First-principles data

Formula; Space group; System; Theory; Remark; Result; experiment
tungstenite (WS2); P63/mmc; nitrogen on the sulfur site, (0001)-oriented, in-plane biaxial strain of +2%, 1 of 16 sites doped; PBE+D3(BJ); -; substitution energy 1.78 eV; -
Ge2Sn3; C2/m; neutral missing tin atom (next to 4 Sn), calculated in a cell of 30 atoms; LDA; -; density of electronic states g(E) within roughly 0.4 eV on either side of the Fermi level 0.262 states/eV per atom; -
potassium iron chloride KFeCl3; Pnma; (001) facet, film thickness 14.2 Å; PBEsol; -; net spin moment 0.80 Bohr magnetons per atom; -
KNdO2; R-3m; (11-20) surface, 3.6 Å film; PBE; -; net spin moment 0.75 Bohr magnetons per atom; -
yttrium scandium aluminum nitride YScAlN3; P3m1; (11-20) facet, film thickness 8.0 Å; LDA; -; calculated min. direct gap 0.887 eV; -
GaInPAs (11-20); R3m; film thickness 12.4 Å; PBE; -; γ_surf 0.56 J/m2; -
indium gallium aluminum nitride In4Ga3AlN8; P3m1; neutral native indium interstitial, calculated in a cell of 48 atoms; r2SCAN; doubtful: the moment doesn't fit the electron count, so bands are partly filled on this k-mesh; "net spin magnetisation per cell 0.888 μB; maximum site-projected spin moment 0.127 μB"; -
MnP-type PtGe; -; -; PBE; -; ΔEf -0.47 eV/atom; formation enthalpy = -90.79 kJ/mol (direct synthesis calorimetry)
LiNbO3-type TaLiO3; -; tungsten on the tantalum site, 1 out of 8; LDA; doubtful; "net spin magnetisation per cell 0.323 μB; maximum site-projected spin moment 0.156 μB"; -
niobium tantalum carbide NbTaC2; P4/mmm; (110) facet, film thickness 11.1 Å; PBEsol; -; electron work function 3.70 eV; -
scandium aluminum indium nitride Sc2AlInN4; Cm; -; r2SCAN+D3(BJ); -; "harmonic mean of the directional hole effective masses 0.552 m_0; Hill-averaged shear modulus GH 144.3 GPa; polycrystalline Young's modulus (Hill) 354.7 GPa; Γ-point frequency of the computational cell's topmost phonon branch 674.5 1/cm; excess enthalpy over a mechanical mixture of C2/m ScInN2 and C2/m ScAlN2 30.86 meV/atom"; -
zinc tin antimonide ZnSnSb2; I-42d; (110) facet, film thickness 8.9 Å; HSE06; -; calculated min. direct gap 1.153 eV; bulk ZnSnSb2 (chalcopyrite, I-42d): band gap = 0.4 eV
HfWSTe3; P3m1; tantalum on the hafnium site, 1 out of 4; optB88-vdW; -; density of electronic states g(E) within roughly 0.4 eV on either side of the Fermi level 0.477 states/eV per atom; -
B12P6As3BiSb2; Pm; -; GFN1-xTB (tight binding); -; average volume per atom 13.5 Å3/atom; -
SiGe; Cm; neutral silicon antisite on the germanium site (site 4 of 6), calculated in a cell of 36 atoms; mBJ; -; "calculated maximum gap around the Fermi energy 1.172 eV; calculated electronic gap between occupied and empty levels 1.172 eV"; Si0.5Ge0.5 (alloy, amorphous): optical gap = 1.43 eV (film, hydrogenated a-Si,Ge:H, about 50 at.% Ge, magnetron sputtered, Tauc plot)
ScTaFe2 intermetallic; Fm-3m; -; PBEsol; -; "lattice constant a 6.055 Å; mass per unit volume 10.10 g cm⁻³; nearest-neighbor distance averaged over all atoms 2.622 Å; shortest interatomic distance 2.622 Å"; -